Simulation summary

Compound; Symmetry; Theory; Remark; Highest zone-center phonon frequency [cm-1]; measured
rhombohedral Au₄SnP₁₀; R3m; r²SCAN; without LO-TO splitting; 483; -
hexagonal Zr₅NiSb₃; P6₃/mcm; r²SCAN; without LO-TO splitting; 269; -
monoclinic CaCuF₅; C2/c; r²SCAN; without LO-TO splitting; 584; -
rhombohedral Ag₃NSeO₃; R3c; r²SCAN; without LO-TO splitting; 771; -
tetragonal UOBr₃; P4₂/mnm; r²SCAN+rVV10; without LO-TO splitting; 419; -
InSiTe3; P-31m; r²SCAN+rVV10; without LO-TO splitting; 488; -
orthorhombic BaNiO₂; Cmcm; r²SCAN+U; without LO-TO splitting; 600; -
rhombohedral Sc₂Se₃; R3̄; r²SCAN; without LO-TO splitting; 312; -
2H-WSe₂; P6₃/mmc; r²SCAN+rVV10; without LO-TO splitting; 310; highest zone-centre phonon 310 cm⁻¹ (resonant Raman scattering)
monoclinic NiP₂Se₆; C2; r²SCAN+rVV10; without LO-TO splitting; 514; -
orthorhombic SrLaCuTeS₂; Cmcm; r²SCAN+rVV10; without LO-TO splitting; 276; -
LiSrAs; Pnma; r²SCAN; without LO-TO splitting; 356; -
BiInNbO6; P42nm; r²SCAN; "has imaginary modes; without LO-TO splitting"; 767; -
orthorhombic Dy(SeO₃)Cl; Pnma; r²SCAN; without LO-TO splitting; 878; -
K4MgBr6; R-3c; r²SCAN+rVV10; without LO-TO splitting; 229; -
monoclinic PbCu₂O₂; C2/c; r²SCAN; without LO-TO splitting; 610; -